When LaMnSiH (P4/nmm) is calculated with r2SCAN, the net spin moment is 0.00 Bohr magnetons per atom.

When CoMn<sub>2</sub>F<sub>6</sub> (P2/m) (element: Mn) is calculated with PBEsol+U+V (U and V by linear response), the maximum local magnetic moment (PBEsol+U+V) is 4.23 Bohr magnetons.

We ran HSEsol on Tl<sub>2</sub>AuInS<sub>4</sub> (I4/mcm) and found that its calculated E<sub>g</sub>^dir is 1.31 eV, its calculated band gap with SOC is 0.52 eV, its D<sub>calc</sub> is 7.13 g/cm³ and its energy relative to competing phases is 51 meV/atom.

We ran r2SCAN on Ti<sub>3</sub>Cr<sub>3</sub>Si<sub>2</sub>B (P-62m) and found that its E<sub>form</sub> is -0.56 eV/atom.

We ran r2SCAN on InVI<sub>3</sub> (R3c) and found that its volume per atom is 35.8 Å³ per atom.

We ran r2SCAN+U on Hg<sub>2</sub>FeWO<sub>6</sub> (P-1) and found that its maximum local magnetic moment is 3.95 Bohr magnetons, its saturation magnetic polarisation J<sub>s</sub> is 0.00 T and its lowest energy among non-FM spin configurations, referenced to FM is -21 meV per magnetic atom.

When LaHf<sub>3</sub>TaO<sub>10</sub> (Cm) is calculated with PBE, the calculated band gap E<sub>g</sub> is 4.04 eV.

We ran DD-r2SCANH with spin-orbit coupling on Y<sub>2</sub>MgSe<sub>4</sub> spinel and found that its calculated band gap E<sub>g</sub> is 2.64 eV.

When Ni3PdS4 (P42/m) (compare: mixture) is calculated with PBEsol against the same mixture, the PBEsol energy relative to the mixture of competing phases is 44 meV/atom.

When tungstia (Pnma) is calculated with PBE, the net spin moment is 0.00 Bohr magnetons per atom.

When Th2Ni3S2 (P21/c) is calculated with r2SCAN, the volume per atom is 18.8 Å³ per atom.

When nickel(II) metaphosphate (P-31m) is calculated with r2SCAN+U, the volume per atom is 8.5 Å³ per atom.

We ran r2SCAN on Cu5ScS4 (P2/m) (no spin) and found that its volume per atom is 16.0 Å³ per atom.

When thallium tetrafluoroaluminate (I4/mcm) is calculated with r2SCAN+rVV10, the volume per atom is 13.4 Å³ per atom. In experiments on it, the volume is 14.11 Å³/atom (diffraction).

When Na<sub>2</sub>IrC<sub>2</sub> (P-3m1) is calculated with r2SCAN, the E<sub>form</sub> is 0.21 eV/atom.

We ran r2SCAN on lanthanum monosilicide (Cmcm) and found that its net spin moment is 0.00 Bohr magnetons per atom.

When TlAuTe (P6<sub>3</sub>/mmc) (without spin polarization) is calculated with r2SCAN, the E<sub>form</sub> is -0.23 eV/atom.

We ran HSE06 on monocalcium silicate perovskite (I4/mcm) and found that its calculated E<sub>g</sub>^dir is 5.98 eV.

When K<sub>3</sub>Fe<sub>2</sub>O<sub>4</sub> (Fddd) is calculated with r2SCAN, the net spin moment is 0.00 Bohr magnetons per atom.

When ordered K<sub>1.5</sub>Na<sub>0.5</sub>O (Ibam) is calculated with PBE, the volume per atom is 20.2 Å³ per atom.

When sodium orthophosphate (I-42m) is calculated with HSE06, the calculated E<sub>g</sub>^dir is 5.89 eV.

When Ti<sub>2</sub>CH (Fd-3m) is calculated with r2SCAN, the modulus of rigidity (G) is 71 GPa and the E is 187 GPa.

We ran r2SCAN on NaNb<sub>3</sub>O<sub>6</sub> (Immm) and found that its E<sub>form</sub> is -2.71 eV/atom.

We ran optB86b-vdW on matlockite-type lead bromide fluoride and found that its E<sub>form</sub> is -1.74 eV/atom.

When LuAsO<sub>3</sub> (P2<sub>1</sub>/m) is calculated with HSE06, the calculated E<sub>g</sub>^dir is 3.98 eV, the D<sub>calc</sub> is 8.06 g/cm³ and the energy relative to competing phases is 152 meV/atom.

We ran HSEsol on InGaSnCl<sub>6</sub> (Pna2<sub>1</sub>) and found that its E<sub>form</sub> is -1.11 eV/atom.

When Cs3W2Cl9 (R3m) is calculated with PBE, the volume per atom is 31.6 Å³ per atom. As measured, Cs3W2Cl9 (P63/mmc) has a volume of 28.83 Å³/atom (diffraction).

When Mn<sub>3</sub>SeS<sub>2</sub> (P-62m) is calculated with r2SCAN+rVV10, the volume per atom is 17.7 Å³ per atom.

When SiI<sub>2</sub>ClF<sub>5</sub> (Cm) is calculated with r2SCAN+D4, the net spin moment is 0.00 Bohr magnetons per atom.

We ran r2SCAN+rVV10 on Tl2PdBr4 (P4/mmm) and found that its D<sub>calc</sub> is 5.95 g/cm³, its energy relative to competing phases is 10 meV/atom and its cohesive energy per atom is 2.87 eV/atom.

We ran r2SCAN0 on Ra<sub>2</sub>MgF<sub>6</sub> (I4/mmm) and found that its calculated band gap E<sub>g</sub> is 9.96 eV.

We ran r2SCAN+rVV10 on rock-salt copper monochloride and found that its D<sub>calc</sub> is 5.11 g/cm³ and its cohesive energy per atom is 3.19 eV/atom. Measurements on CuCl (F-43m) find a density of 4.1 g/cm³ and a cohesive energy of 142.7 kcal/mol, or 3.094 eV per atom.